Relaxed structures from a DFT study of Cr on Ga's site in GaP (F-43m)

They can include metastable forms and reference structures, such as a clean host or a free molecule. Learned potentials proposed many of the starting structures, and made any amorphous part.

A periodic cell (CrGa26P27, charge -3, net moment 2 μB), relaxed in DD-RSH-CAM:
54
Lattice="-8.178 0 8.178 0 8.178 8.178 -8.178 8.178 0" pbc="T T T"
Ga -2.736 5.456 2.728
P -4.091 4.079 4.091
P -6.811 6.815 4.072
P -9.537 9.54 4.072
Ga -8.172 8.172 5.44
Ga -10.907 5.458 5.451
Ga -5.449 5.463 5.453
Ga -10.913 10.868 5.451
Ga -8.174 13.604 5.458
P -6.812 4.102 6.811
P -9.543 6.833 6.817
P -4.065 6.815 6.812
P -12.291 9.539 6.823
P -6.803 9.536 6.806
P -9.546 12.242 6.814
Cr -8.165 0.041 8.169
Ga -8.176 5.459 8.181
Ga -10.925 8.171 8.187
Ga -5.433 8.171 8.175
Ga -13.638 10.918 8.206
Ga -8.175 10.879 8.181
Ga -10.882 13.621 8.19
Ga -5.47 13.61 8.166
P -9.545 4.101 9.544
P -12.293 6.813 9.542
P -6.81 6.834 9.542
P -9.55 9.533 9.549
P -4.062 9.539 9.536
P -6.811 12.245 9.548
P -12.261 12.285 9.539
P -9.502 14.956 9.516
P -14.961 9.608 9.594
Ga -13.644 8.213 10.898
Ga -8.182 8.173 10.922
Ga -16.336 10.924 10.912
Ga -10.906 10.906 10.912
Ga -5.443 10.867 10.909
Ga -13.621 13.637 10.909
Ga -8.189 13.618 10.893
Ga -10.862 16.317 10.87
P -9.546 6.81 12.28
P -12.265 9.542 12.267
P -6.818 9.537 12.287
P -14.99 12.285 12.264
P -9.538 12.287 12.265
P -12.265 15.026 12.27
Ga -10.889 8.21 13.635
Ga -13.624 10.909 13.624
Ga -8.203 10.918 13.628
Ga -13.669 16.316 13.671
P -9.579 9.604 14.944
P -12.267 12.282 14.991
P -15.026 14.934 15.003
Ga -10.898 10.918 16.332

A periodic cell (CrGa26P27, charge -3, net moment 4 μB), relaxed in DD-RSH-CAM:
54
Lattice="-8.178 0 8.178 0 8.178 8.178 -8.178 8.178 0" pbc="T T T"
P -4.091 4.086 4.09
P -6.813 6.822 4.073
P -9.542 9.543 4.079
Ga -8.172 8.172 5.441
Ga -5.455 5.459 5.454
Ga -10.892 10.899 5.462
P -6.809 4.087 6.812
P -9.54 6.823 6.819
P -4.071 6.819 6.812
P -12.277 9.547 6.812
P -6.806 9.546 6.81
P -9.535 12.283 6.823
Cr -8.171 0.007 8.179
Ga -8.177 5.436 8.179
Ga -10.92 8.171 8.184
Ga -5.437 8.171 8.174
Ga -13.646 10.89 8.222
Ga -8.177 10.896 8.178
Ga -10.886 13.641 8.221
P -9.545 4.087 9.547
P -12.285 6.818 9.545
P -6.816 6.824 9.541
P -9.549 9.547 9.548
P -4.076 9.545 9.544
P -12.271 12.272 9.534
P -6.822 12.286 9.534
P -14.979 9.569 9.556
P -9.553 14.979 9.553
Ga -10.904 5.456 10.903
Ga -13.65 8.224 10.884
Ga -8.184 8.171 10.917
Ga -16.313 10.89 10.89
Ga -10.917 10.908 10.919
Ga -5.465 10.9 10.891
Ga -13.626 13.621 10.905
Ga -8.221 13.644 10.886
Ga -10.886 16.312 10.887
P -9.543 6.818 12.283
P -12.265 9.537 12.269
P -6.812 9.544 12.278
P -14.997 12.273 12.261
P -9.532 12.271 12.276
P -12.266 15 12.268
Ga -10.882 8.221 13.649
Ga -13.615 10.907 13.617
Ga -8.219 10.887 13.649
Ga -16.315 13.638 13.646
Ga -10.906 13.62 13.628
Ga -13.647 16.313 13.647
P -9.551 9.561 14.982
P -12.259 12.27 15.002
P -14.981 14.976 14.977
Ga -10.884 10.888 16.313
Ga -13.649 13.642 16.311
